DFT results

crystal & space group & experimental value & theory & result \\
\hline
zinc blende MgTe & - & MgTe (P63mc): volume 33.00 Å³/atom (diffraction) & AFQMC on the volume (with the RPA's size correction) & bulk modulus K calculated with AFQMC 40 GPa; V$_{0}$ (AFQMC) 33.37 Å3/atom; AFQMC volume correction -0.1 % \\
K2NiF4-type Ca$_{2}$GeO$_{4}$ & - & Ca2GeO4 (Pnma): volume 14.46 Å³/atom (295 K, diffraction) & AFQMC on the volume (with the RPA's size correction) & bulk modulus K calculated with AFQMC 160 GPa; V$_{0}$ (AFQMC) 11.70 Å3/atom; AFQMC volume correction 0.5 % \\
SrYMgZr$_{2}$N$_{5}$ & P3m1, no. 156 & - & AFQMC on the volume (with the RPA's size correction) & bulk modulus K calculated with AFQMC 163 GPa; V$_{0}$ (AFQMC) 13.84 Å3/atom; AFQMC volume correction -0.5 % \\
BiScO4 & P2/c & - & AFQMC on the volume (with the RPA's size correction) & bulk modulus K calculated with AFQMC 151 GPa; V$_{0}$ (AFQMC) 12.38 Å3/atom; AFQMC volume correction -1.9 % \\
MgScAlO$_{4}$ & R3m, no. 160 & MgScAlO4 (rhombohedral YbFe2O4-type layered, R-3m): bulk modulus 143 GPa (300 K, high-pressure synchrotron powder XRD) & AFQMC on the volume (with the RPA's size correction) & bulk modulus K calculated with AFQMC 172 GPa; V$_{0}$ (AFQMC) 10.77 Å3/atom; AFQMC volume correction 0.2 % \\
Mg$_{3}$ZnO$_{4}$ & P$\bar{6}$m2, no. 187 & - & AFQMC on the volume (with the RPA's size correction) & bulk modulus K calculated with AFQMC 131 GPa; V$_{0}$ (AFQMC) 11.18 Å3/atom; AFQMC volume correction 1.0 % \\
GaGeO3 & P-31m & - & AFQMC on the volume (with the RPA's size correction and r²SCAN's curve) & bulk modulus K calculated with AFQMC 138 GPa; V$_{0}$ (AFQMC) 12.42 Å3/atom \\
BaInBi & P3m1, no. 156 & - & AFQMC on the volume (with the RPA's size correction) & bulk modulus K calculated with AFQMC 29 GPa; V$_{0}$ (AFQMC) 36.99 Å3/atom; AFQMC volume correction -0.4 % \\
CaCuSF & P4/nmm, no. 129 & - & AFQMC on the volume (with the RPA's size correction) & bulk modulus K calculated with AFQMC 71 GPa; V$_{0}$ (AFQMC) 15.10 Å3/atom; AFQMC volume correction 0.7 % \\
Fr$_{2}$KSb & P4/nmm, no. 129 & - & AFQMC on the volume (with the RPA's size correction) & bulk modulus K calculated with AFQMC 14 GPa; V$_{0}$ (AFQMC) 44.76 Å3/atom; AFQMC volume correction -0.9 % \\